Computed values

SiGe [#25] / GGA-PBEsol / polycrystalline transverse sound velocity: 3.775 km/s / Debye temperature (elastic): 447.7 K
inverse spinel magnesium gallium oxide [#74], under uniaxial strain of +0.75% in the [001] direction / GGA-PBEsol / ΔE vs. the undeformed cell: 0.276 meV atom⁻¹ / uniaxial stress (tension positive): 1.316 GPa
ZrSnS2Se2, sheet, -0.5% biaxial strain in its plane / GGA-PBE / average nearest-neighbor distance: 2.628 Å / vertical height h between the lowest and highest atoms: 3.248 Å / minimum first-shell coordination distance d_min of Zr: 2.569 Å / d_max from Zr to its first coordination shell: 2.771 Å
LiSbO2 [#51], biaxial ε∥ = +3%, (001) plane / GGA-PBE / length of lattice vector a: 4.341 Å / lattice parameter b: 4.426 Å / cell length c: 6.110 Å / crystallographic density Dx: 4.546 g cm⁻³ / average nearest-neighbor distance: 2.022 Å / minimum first-shell coordination distance d_min of Sb: 2.101 Å
silver diphosphide (AgP2) [#14] / GGA-PBE / length of lattice vector a: 6.241 Å / lattice parameter b: 5.116 Å / cell length c: 7.892 Å / crystallographic density Dx: 4.873 g cm⁻³ / average nearest-neighbor distance: 2.311 Å / β angle of the conventional unit cell: 113.3 deg; vs observed: a = 6.217, b = 5.059, c = 7.806 Å (on the paper's own axes), density 5.01 g/cm³
millerite (nickel sulphide) [#160] / GGA-PBEsol / D(E) averaged from about 0.2 eV below to about 0.2 eV above EF: 0.516 states/eV per atom
SrAu5 [P6/mmm] / MACE-MPA-0 (machine-learned potential) / minimum optical phonon frequency ω_min at the Γ point (imaginary modes negative): 40.21 cm^-1
LiAu2SbI6 [P4/m] / SevenNet-l3i5+D3(BJ) (machine-learned potential) (remark: doubtful: it relaxed to a cell whose proportions differ from the given one's by over 8%; without LO-TO splitting) / highest Γ-point phonon frequency: 282 cm^-1
Ag2PbO2 [C2/c] / vdW-DF-cx (remark: doubtful: it relaxed to a cell whose proportions differ from the given one's by over 8%) / me*: 0.42 mₑ
calcite-type GaBO3 [R-3c], +3% biaxial strain in the (0001) plane / GGA-PBEsol / lattice strain Δd/d0 of the (0001) planes: -2.226 %
WMoO6 [#11], under uniaxial strain of -2% in the [001] direction / GGA-PBE / me*: 0.52 mₑ
Co2NBr [#156] / GGA-PBEsol (remark: doubtful) / formation enthalpy: 0.15 eV per atom
γ-gallium monoselenide [#160], biaxial ε∥ = +3%, (0001) plane / rVV10 / minimum optical phonon frequency ω_min at the Γ point (imaginary modes negative): 54.48 cm^-1
WHfS3Se, sheet / HSE / calculated electronic band gap: 0.00 eV
epsilon-silver vanadium oxide / GGA-PBE / atomic volume: 12.5 A^3/atom; vs observed: volume 12.13 Å³/atom (diffraction)
WMoSe4 [P-6m2], +2% biaxial strain in the (0001) plane / GFN1-xTB (tight binding) (remark: doubtful: it relaxed to a cell whose proportions differ from the given one's by over 8%) / ΔE vs. the undeformed cell: 8.270 meV atom⁻¹ / direction-averaged in-plane stress σip (positive for tension): 3.312 GPa
InBP2 [#115] / GGA-PBE / crystallographic density Dx: 4.309 g cm⁻³ / average nearest-neighbor distance: 2.188 Å / length of lattice vector a: 3.593 Å / cell length c: 5.599 Å / avg. NN distance at the B site (4 neighbors): 2.083 Å
Ti2Fe4PbC [R-3m] / PET-OMat-S (machine-learned potential) / c11: 180.1 GPa / c12: 113.3 GPa / c13: 72.96 GPa / c33: 197.5 GPa / c44: -5.33 GPa
Al8Se7S [#8] / MACE-MPA-0+D3(BJ) (machine-learned potential) / G_VRH: 18.58 GPa / isotropic Young's modulus in the Voigt–Reuss–Hill (VRH) scheme: 47.10 GPa / Poisson's ratio (Voigt–Reuss–Hill average): 0.267
ScGaN2 [#227] / PW91 / calculated electronic band gap: 1.35 eV
wurtzite indium monoantimonide, uniaxial ε_[11-20] = +3.6%, ε⊥ = 0 / GGA-PBE / minimum optical phonon frequency ω_min at the Γ point (imaginary modes negative): 30.49 cm^-1
sinoite (disilicon dinitride oxide), biaxial ε∥ = +2.4%, (001) plane / HSE06@PBE / calculated smallest direct gap: 6.166 eV
BiTaO2Se2 [Cmmm] / GGA-PBE / length of lattice vector a: 7.495 Å / lattice parameter b: 10.44 Å / cell length c: 3.150 Å / crystallographic density Dx: 7.815 g cm⁻³ / average nearest-neighbor distance: 2.288 Å
In4GaN5 [#44] / GGA-PBEsol / crystallographic density Dx: 6.809 g cm⁻³ / average nearest-neighbor distance: 2.074 Å / length of lattice vector a: 3.447 Å / lattice parameter b: 17.33 Å / cell length c: 4.890 Å / avg. NN distance at the N site (4 neighbors): 2.120 Å